Calculated properties

formula; symmetry; case; experiment; functional; result
Rb2NiTe2; Immm; -; -; PBE; volume 34.9 Å³ per atom
diamond cubic Sn; -; -; "C11 69 GPa (gray tin, 300 K), C12 29 GPa (diamond), C44 36.2 GPa (semiconducting form); Sn (I41/amd): shear modulus 18.4 GPa (cast), Young's modulus 49.9 GPa (cast)"; PBEsol; "density of states within about 0.2 eV of the Fermi level 0.064 states/eV per atom; shear modulus (Hill average) 22.01 GPa; Young's modulus (Hill average) 56.32 GPa; elastic constant C11 63.30 GPa; elastic constant C12 32.14 GPa; elastic constant C44 27.76 GPa"
Al2CoW; P4/mmm; -; -; PBEsol; elastic Debye temperature 417.6 K
MoReSe4; -; isolated sheet, biaxially strained in plane by -1%; -; r2SCAN; work function 4.33 eV
α-LiAlO2; R-3m; -1.5% uniaxial strain along [0001]; -; PBE; "energy relative to the unstrained cell 1.674 meV/atom; uniaxial stress, positive in tension -3.838 GPa"
SeTeZr; P3m1; -; -; r²SCAN+rVV10; volume 28.5 Å³ per atom
AlBa2NbO6; Fm-3m; -; -; PBEsol; formation energy -3.06 eV per atom
IrPtNi6Si8; Pm; +2.4% biaxial strain in the (001) plane, other dimensions held; -; PBEsol; "density of states within about 0.4 eV of the Fermi level 0.291 states/eV per atom; energy relative to the unstrained cell 18.70 meV/atom; mean in-plane stress, positive in tension 9.465 GPa"
BiInSe3; -; sheet, +0.8% biaxial strain in its plane; -; PBE; lowest optical phonon at the zone centre (negative if imaginary) 25.08 cm⁻¹
S7SeSn4; P3m1; under biaxial strain of +2.4% in the (0001) plane; -; PBE+D3(BJ); "lattice constant a 3.777 Å; lattice constant c 22.73 Å; density 4.600 g/cm³; mean distance to the nearest neighbour 2.622 Å; shortest distance from Se to its first shell of neighbours 2.708 Å; longest distance from Se to its first shell of neighbours 2.708 Å"
hexagonal TeZn; P63mc; -; TeZn (F-43m): shear modulus 23.4 GPa, Young's modulus 61.1 GPa; LDA; "shear modulus (Hill average) 25.51 GPa; Young's modulus (Hill average) 66.50 GPa; elastic constant C11 93.15 GPa; elastic constant C12 42.48 GPa; elastic constant C13 31.36 GPa"
SSeSn; -; isolated sheet, biaxially strained in plane by +3%; -; PBEsol; "mean distance to the nearest neighbour 2.649 Å; height between the outermost atoms 3.161 Å; shortest distance from Sn to its first shell of neighbours 2.610 Å; longest distance from Sn to its first shell of neighbours 2.720 Å"
A15 V3Si; Pm-3n; -; formation enthalpy -36 kcal/mol (298 K); r2SCAN; formation energy -0.50 eV per atom
cubic BaO3Zr; Pm-3m; under 1.5 GPa; BaO3Zr (cubic perovskite, Pm-3m) at ambient pressure: band gap 5.3 eV; HSE06; calculated band gap 4.69 eV
BaCaHfO6Zr; Pm; [100] axis strained by +3%, remaining dimensions unchanged; -; r2SCAN; "mean distance to the nearest neighbour 2.154 Å; shortest distance from O to its first shell of neighbours 2.010 Å; longest distance from O to its first shell of neighbours 2.264 Å"
AlAs4In6Sb3; R3m; under biaxial strain of -1% in the (0001) plane; -; PBE; "energy relative to the unstrained cell 1.927 meV/atom; mean in-plane stress, positive in tension -0.978 GPa"